First-principles data

AuCaSi (No. 187) by DFT (PBEsol) (remark: doubtful: it relaxed to a cell whose proportions differ from the given one's by over 8%) → V/N 20.3 A^3/atom
MgBa4 (No. 87) by DFT (PBEsol) → V/N 50.4 A^3/atom
MgZnO2 (Pmmn) by PBEsol+D3(BJ) → calculated VBM–CBM gap 2.37 eV [measured: MgZnO2 (alloy, P63mc): band gap = 4.5 eV (film)]
AgPdRhHf (No. 47) by hybrid DFT (HSE06) → bulk modulus K 180 GPa
SnZnCu2Se3S (No. 8) by hybrid DFT (HSE06) (remark: doubtful) → calculated VBM–CBM gap 0.59 eV [measured: Cu2ZnSn(S0.25Se0.75)4 (alloy, kesterite, I-4): optical gap = 1.1 eV (film, solar cell absorber, S/(S+Se) ratio by EDS, external quantum efficiency)]
ordered Al2CS0.5Se0.5 (No. 82) by DFT (r2SCAN) → ΔE_f -0.67 eV atom⁻¹
CoBa2O3 (No. 71) by DFT (r2SCAN) → net spin moment 0.24 μB per atom
InKRb2Br4 (No. 10) by DFT (PBEsol) → calculated VBM–CBM gap 2.91 eV
ZnMg2O3 (No. 187), +1% equibiaxial strain in (0001) by G0W0+BSE → n at 589 nm including e–h interaction 1.846
kesterite ZnAg2GeS4 (No. 82) by PET-MAD-S 1.6 (machine-learned potential) → V/N 21.5 A^3/atom
ZnCoZrSc (No. 99) by DFT (PBEsol) (remark: without LO-TO splitting) → top zone-centre optical mode 239 cm⁻¹
CuLaO (No. 129), cell parameters taken from LaAuO by SevenNet-0 (machine-learned potential) (remark: without LO-TO splitting) → top zone-centre optical mode 416 cm⁻¹
ordered CaAuAgSi0.5Ge1.5 (No. 5) by DFT (PBEsol) → calculated VBM–CBM gap 0.00 eV
chromium tetraboride (CrB4) (No. 71), +0.8% equibiaxial strain in (001) by DFT (PBEsol) → density of states within about 0.2 eV of the Fermi energy 0.111 states/eV per atom, energy difference ΔE with respect to the unstrained lattice 1.948 meV per atom, avg. in-plane stress (+ = tension) 5.176 GPa
rock salt zinc oxide (No. 225), uniaxial strain ε = -0.75% along [001] by DFT (r2SCAN) → crystallographic density D_x 6.913 g/cc, nearest-neighbor distance averaged over all atoms 2.123 Å, shortest O nearest-neighbour distance 2.123 Å, longest O bond length in the first coordination shell 2.146 Å, mean transverse strain ε_trans 0.293 % [measured: unstrained ZnO (rock salt, Fm-3m): density = 6.91 g/cm³]
ordered HgS0.75Te0.25 (No. 8) by DFT (r2SCAN) → ⟨d⟩ from the Hg site to its 4 NNs 2.646 Å
PtRu2 (No. 155) by PET-OMat-S (machine-learned potential) → V/N 14.4 A^3/atom
pyrochlore Sc2Si2O7 (Fd-3m), at 8 GPa by AM05 → V/N 8.8 A^3/atom [measured: Sc2Si2O7 (C2/m) at ambient pressure: volume = 11.47 Å³/atom (diffraction)]
AlZn2AuLa (No. 44) by PET-OMat-S (machine-learned potential) (remark: without LO-TO splitting) → top zone-centre optical mode 234 cm⁻¹
ordered Si0.25Ge0.75O2 (No. 3) by DFT (PBEsol) → ω_max(Γ) of the simulation cell 812.8 cm⁻¹, mixing enthalpy with respect to Pbcn GeO2 and Pbcn SiO2 11.44 meV per atom
TiMo2Si3 (No. 38), uniaxial strain ε = +0.75% along [010] by MACE-MPA-0 (machine-learned potential) → V/N 14.2 A^3/atom
AlNiRuTi (No. 99) by DFT (PBEsol) → Debye temperature from elastic constants 508.8 K
tetragonal copper cadmium germanium selenide by PET-OMAD-S (machine-learned potential) (remark: without LO-TO splitting) → top zone-centre optical mode 259 cm⁻¹ [measured: Cu2CdGeSe4 (Pmn21): highest zone-centre phonon = 277 cm⁻¹ (powder, 295 K, micro-Raman)]
WGeSi (No. 123) by DFT (PBEsol) → ρλ perpendicular to the c-axis 46.47 10⁻¹⁶ Ω m², ρλ along the c-axis 28.57 10⁻¹⁶ Ω m², Poisson's ratio ν_H in the Hill approximation 0.183, v_L (polycrystal) 6.268 km/s, transverse acoustic velocity v_T in polycrystalline form 3.905 km/s, Debye temperature from elastic constants 530.0 K